Crystal	Symmetry	Case	expt.	Method	Remark	Result
S2 V1	-	two-dimensional crystal, uniaxial strain ε_yy = -3%, y in-plane and ⊥ shortest lattice vector	-	DFT-LDA	-	work function 6.10 eV
Mo2 Te8 V1 W1	No. 6	biaxial ε_∥ = -1%, (001) plane	-	PBE+D3(BJ)	-	density of states N(E) averaged over approximately E_F ± 0.4 eV 0.361 states/eV per atom; strain energy per atom 2.471 meV/atom; ⟨σ_∥⟩ (tension positive) -1.675 GPa
MnAl	Pm-3m	+4.5% shear strain between [110] and [001]	unstrained MnAl (τ, P4/mmm): ordered moment 1.94 μB (for Mn)	DFT (PBE)	-	density of states N(E) averaged over approximately E_F ± 0.2 eV 0.959 states/eV per atom; Fermi velocity averaged over the Fermi surface 2.698 10⁵ m/s; near-E_F spin polarization -82.31 %; max. atomic spin moment m_s 1.844 μ_B; strain energy per atom 7.176 meV/atom; τ_shear 4.142 GPa
fcc Ni	-	-	a = 3.52 Å (cubic, 300 K), density 8.9 g/cm³ (fibre)	DFT (PBE)	-	lattice parameter a 3.516 Å; ρ 8.965 g cm⁻³; average nearest-neighbor distance 2.487 Å; d_min(Ni–first shell) 2.487 Å; maximum distance from Ni to its first-shell neighbors 2.487 Å
Hf2ZrS2Se4	-	sheet, +2.25% uniaxial strain in its plane, at right angles to a shortest lattice vector, other dimensions held	-	DFT (r2SCAN)	doubtful	electron effective mass 0.45 m0
ordered Cd0.25Zn0.75Te	No. 156	-	-	Stillinger-Weber (force field)	-	c44 17.23 GPa
O8 Si3 Zr1	No. 143	+1.6% uniaxial strain parallel to [0001]	-	GLLB-SC	-	calculated minimum direct band gap 8.767 eV
ordered Cd0.5Zn0.5Se0.5Te0.5	No. 160	biaxial ε_∥ = -1.2%, (10-10) plane	-	DFT-LDA	without LO-TO splitting	highest-frequency Γ mode without LO–TO splitting 196 cm^-1
Pt1 Si4 Ti1 Zr2	No. 6	-	-	DFT (PBE)	-	density of states N(E) averaged over approximately E_F ± 0.2 eV 0.456 states/eV per atom
C3 Ge1 Si3 Sn1	No. 156	-	-	DFT (PBEsol)	-	lattice parameter a 3.348 Å; cell length c 11.50 Å; ρ 4.635 g cm⁻³; average nearest-neighbor distance 1.988 Å; d_min(Ge–first shell) 2.283 Å; maximum distance from Ge to its first-shell neighbors 2.381 Å
O6 Sr2 W1 Zn1	No. 14	biaxial ε_∥ = -1%, (001) plane	unstrained O6 Sr2 W1 Zn1 (P21/c): volume 12.52 Å³/atom (diffraction)	DFT-LDA	-	volume per atom 12.0 Å^3/atom
ScInSe2Te	R3m	-	-	PBE+D3(BJ)	-	ρ 5.632 g cm⁻³; average nearest-neighbor distance 2.751 Å; lattice parameter a 4.000 Å; cell length c 28.43 Å; mean bond length between the In site and its 6 nearest neighbours 2.902 Å
Au1 Pd1 Sn8	No. 21	biaxial ε_∥ = -1%, (001) plane	-	DFT (PBE)	-	volume per atom 25.1 Å^3/atom
Al1 B3 P4	No. 215	-	-	PBE0	-	calculated band gap 2.59 eV
Th3 Tl5	No. 63	biaxial ε_∥ = -0.5%, (001) plane	-	MACE-MPA-0 (machine-learned potential)	-	strain energy per atom 0.462 meV/atom; ⟨σ_∥⟩ (tension positive) -0.526 GPa
Ag2 F6 Li1 Sc1	No. 225	at 6 gigapascals	-	DFT (PBE)	-	electron effective mass 0.46 m0